{"formula": "Ba2LaNbO6", "sg": "C2/m", "xc": "HSE06", "calculated direct band gap [eV]": 4.554}
{"formula": "wurtzite CdTe(11-20)", "case": "6.9 Å thick film", "xc": "PBE+D3(BJ)", "calculated direct band gap [eV]": 1.863, "lab value": "CdTe (P63mc): band gap 1.47 eV (film, UV-Vis absorption)"}
{"formula": "chalcopyrite InLiSe2", "sg": "I-42d", "xc": "HSE06@PBE", "calculated direct band gap [eV]": 2.482, "lab value": "InLiSe2 (Pna21): band gap 2.86 eV"}
{"formula": "Al4AsP3(010)", "sg": "Cm", "case": "7.8 Å thick film", "xc": "PBEsol", "calculated direct band gap [eV]": 1.452}